Calculated properties

mercury telluride (HgTe) (#216) | r2SCAN | cell parameter a: 6.578 Å | ρ: 7.658 g cm⁻³ | average nearest-neighbor distance: 2.848 Å | minimum nearest-neighbour distance: 2.848 Å; vs lab value: a = 6.463 Å (zincblende, 300 K), density = 8.07 g/cm³ (coloradoite, natural mineral, specific gravity)
Li4SSe (R-3m), As substituting for S, 25% As | PBE | cell parameter a: 4.207 Å | lattice parameter c: 20.37 Å | average bond length at the dopant site (8 nearest neighbors): 2.607 Å | volumetric strain based on volume per atom: 2.630 %
BaSrRh4Ge4 (C2/m) | PBEsol | cell parameter a: 11.86 Å | b: 4.179 Å | lattice parameter c: 8.366 Å | ρ: 7.938 g cm⁻³ | average nearest-neighbor distance: 2.605 Å | cell angle beta (conventional cell): 110.6 degrees
intermetallic Pd₃Cu₃In₂ (#25), Au incorporated on the Cu sublattice (site 3 of 3), 16.7% Au doping | r2SCAN | cell parameter a: 3.805 Å | b: 4.043 Å | lattice parameter c: 7.998 Å | average bond length at the dopant site (12 nearest neighbors): 2.758 Å | volumetric strain based on volume per atom: 2.525 %
TaNb3P4 (Cm) | PBEsol | cell parameter a: 11.79 Å | b: 3.320 Å | lattice parameter c: 6.624 Å | cell angle beta (conventional cell): 106.3 degrees
intermetallic PtSn₄ (#68), Pd incorporated on the Pt sublattice, 16.7% Pd doping | PBE (remark: doubtful: differences from other cells or methods may come from unequal k-meshes, smearings or other settings) | cell parameter a: 6.534 Å | b: 11.65 Å | lattice parameter c: 6.518 Å | volumetric strain based on volume per atom: 0.335 %
6H-zinc sulfide, Cl incorporated on the S sublattice (site 2 of 3), 5.56% Cl doping | PBEsol | cell parameter a: 3.810 Å | lattice parameter c: 18.71 Å | average bond length at the dopant site (4 nearest neighbors): 2.519 Å | volumetric strain based on volume per atom: 2.103 %
orthorhombic palladium monosilicide | PBEsol | cell parameter a: 5.550 Å | b: 3.450 Å | lattice parameter c: 6.082 Å | ρ: 7.672 g cm⁻³ | average nearest-neighbor distance: 2.431 Å | minimum nearest-neighbour distance: 2.431 Å; vs lab value: a = 5.599, b = 3.381, c = 6.133 Å (diffraction, on the paper's own axes), density = 7.693 g/cm³ (MnP type, X-ray density)
boron nitride (BN) (#187) | rVV10 | cell parameter a: 2.520 Å | ρ: 2.280 g cm⁻³ | average nearest-neighbor distance: 1.455 Å | mean layer spacing: 3.287 Å; vs lab value: a = 2.504, c = 6.674 Å (α-BN, graphite type); BN (cubic (c-BN), F-43m): density = 3.49 g/cm³
titanium tantalum niobium carbide TiTa₂NbC₄ (#65), Ge incorporated on the C sublattice (next to 1 Nb, 4 Ta and 1 Ti), 6.25% Ge doping | LDA | cell parameter a: 6.296 Å | b: 8.845 Å | lattice parameter c: 3.149 Å | average bond length at the dopant site (6 nearest neighbors): 2.397 Å | volumetric strain based on volume per atom: 3.628 %
magnesium lead oxide MgPb₃O₄ (#99) | rev-vdW-DF2 | cell parameter a: 4.016 Å
PdNiGaAs (Pmn21), Pt substituting for Pd, 1 in 8 | r2SCAN | cell parameter a: 3.497 Å | b: 5.640 Å | lattice parameter c: 6.057 Å | average bond length at the dopant site (10 nearest neighbors): 2.680 Å | volumetric strain based on volume per atom: 0.160 %